DFT results

- MoAsO5 in C2/c, at 4 GPa: GGA-PBEsol volume 12.3 Å³/atom
- TaW3Cu2 in #65, uniaxially strained by +1.5% along [010]: HISS volume 15.1 Å³/atom
- PbIn2O4 in #227: r²SCAN volume 15.3 Å³/atom
- WO2 in I41/a: r²SCAN volume 11.1 Å³/atom; vs experimental value: WO2 (P21/c): volume 11.09 Å³/atom (diffraction)
- YbPt in #221, (111) biaxial strain, ε = -1.2%: r²SCAN (remark: doubtful) volume 20.1 Å³/atom; vs experimental value: unstrained YbPt (Pnma): volume 20.63 Å³/atom (diffraction)
- Hf4Ag3PdCu4 in #65: r²SCAN volume 16.5 Å³/atom
- Mo3C in Pnma: r²SCAN volume 12.8 Å³/atom
- KScIn2Br6 in R3, R3 order with 80% unlike pairs: HSE volume 37.3 Å³/atom
- InGaS2Se in #8: HSE volume 25.5 Å³/atom
- wurtzstannite Cu2CdGeS4, uniaxially strained by +1.6% along [001]: r²SCAN volume 19.9 Å³/atom; vs experimental value: unstrained Cu2CdGeS4 (Pmn21): volume 19.85 Å³/atom (diffraction)
- TiCo4Ge3 in #139, at 9 gigapascals: CHGNet 0.3.0 (machine-learned potential) (remark: doubtful: it relaxed to a cell whose proportions differ from the given one's by over 8%) volume 11.9 Å³/atom
- CeNiAl2 in Cmcm: r²SCAN (remark: doubtful) volume 18.7 Å³/atom
- NbSn2S5Se in #156: rev-vdW-DF2 volume 22.1 Å³/atom
- TiP in #225: HSE volume 15.1 Å³/atom
- FePt4Ni4 in #139, uniaxially strained by -1.6% along [100]: EAM (force field) volume 12.3 Å³/atom
- PbWO3 in #65: GGA-PBEsol volume 12.7 Å³/atom
- Ni5Sn in R32, no spin: HSE volume 11.9 Å³/atom
- FeSi-type RuSi in #198, uniaxially strained by +2.4% along [110]: PET-OMAD-S (machine-learned potential) volume 13.0 Å³/atom
- In3P2Sb in #139, at 3 gigapascals: r²SCAN+SOC volume 22.5 Å³/atom
- SC16 GaAs in Pa-3: GGA-PBEsol volume 20.8 Å³/atom; vs experimental value: GaAs (F-43m): volume 22.59 Å³/atom (diffraction)
- Cd2BiSbO6 in #148: GGA-PBEsol volume 13.8 Å³/atom
- CTe2 in #136: PBEsol+D3 volume 32.1 Å³/atom
- YSc5SiSe3S2 in #8: PET-OMat-S (machine-learned potential) volume 20.4 Å³/atom
- TiAg3 in #225: EAM (force field) volume 17.7 Å³/atom